DFT results

## monoclinic WGePbO6 in P2, at 0.5 GPa
PET-OMAD-S (machine-learned potential) results
volume: 19.5 Å³ per atom

## Ge2COS in Cc, -0.75% biaxial strain in the (001) plane
DFT (PBE) results
hole mass (harmonic mean over directions): 1.679 m_e
energy relative to the unstrained cell: 0.809 meV/atom
mean in-plane stress, positive in tension: -0.884 GPa

## MnCoAl2 in P4/mmm, +2.4% biaxial strain in the (110) plane
DFT (PBEsol) results
lattice constant a: 4.079 Å
lattice constant c: 2.903 Å
density: 5.776 g/cm³
mean distance to the nearest neighbour: 2.503 Å
shortest distance from Al to its first shell of neighbours: 2.503 Å
longest distance from Al to its first shell of neighbours: 2.503 Å

## monoclinic MoSTe in Cm, +4.5% uniaxial strain along [001], other dimensions held
PBE0@PBE results
calculated band gap: 1.54 eV

## tetragonal Co2Ni3Cu3 in P4mm, +2% biaxial strain in the (110) plane
DFT (PBEsol) results
remark: doubtful
largest spin moment on one atom: 1.608 μB
energy relative to the unstrained cell: 4.438 meV/atom

## cubic caesium lead fluoride, +1% biaxial strain in the (001) plane
MACE-MPA-0 (machine-learned potential) results
energy relative to the unstrained cell: 1.274 meV/atom
mean in-plane stress, positive in tension: 0.846 GPa

## orthorhombic HfSn3O8 in Pmmm
vdW-DF-C09 results
hole mass (harmonic mean over directions): 1.555 m_e

## WTe2 (tungsten(IV) telluride), 2D form, +1.6% uniaxial strain in its plane, at right angles to a shortest lattice vector
DFT (PBEsol) results
electron affinity: 3.64 eV

## orthorhombic RbYCdN2 in P222, -1.2% biaxial strain in the (100) plane
PET-OMAD-S (machine-learned potential) results
energy relative to the unstrained cell: 2.160 meV/atom
mean in-plane stress, positive in tension: -1.208 GPa

## tetragonal Y2Ga3N5 in I4/mmm
DFT (PBE) results
calculated smallest direct gap: 0.495 eV

## tetragonal LaAlGe (lanthanum aluminum germanide) in I41md, -0.75% uniaxial strain along [110]
DFT (PBE) results
volume: 23.6 Å³ per atom
experiment: unstrained LaAlGe (I41md): volume 23.23 Å³/atom (diffraction)

## orthorhombic Cu6InSn in Pmm2
DFT (r2SCAN) results
volume: 14.9 Å³ per atom